r²SCAN gives MgCuAs in Pnma, no. 62 a V/N of 16 A^3/atom. When it is measured, the volume is 16.40 Å³/atom (diffraction).

r²SCAN predicts that La2RhZn5 in Cmcm, no. 63 has a CIELAB lightness of 82, a CIE a* of 2, a b* value of 4 and a chroma in the CIE L*a*b* colour space of 4.

r²SCAN gives Sr2LaF7 in P3m1, no. 156 a bulk modulus of 88 GPa.

r²SCAN predicts that TmPtGe2 in Immm has a spectral reflectance R(λ) at 450 nm of 48 %, a spectral reflectance R(λ) at 550 nm of 48 %, a spectral reflectance R(λ) at 633 nm of 49 % and a spectral reflectance R(λ) at 650 nm of 50 %.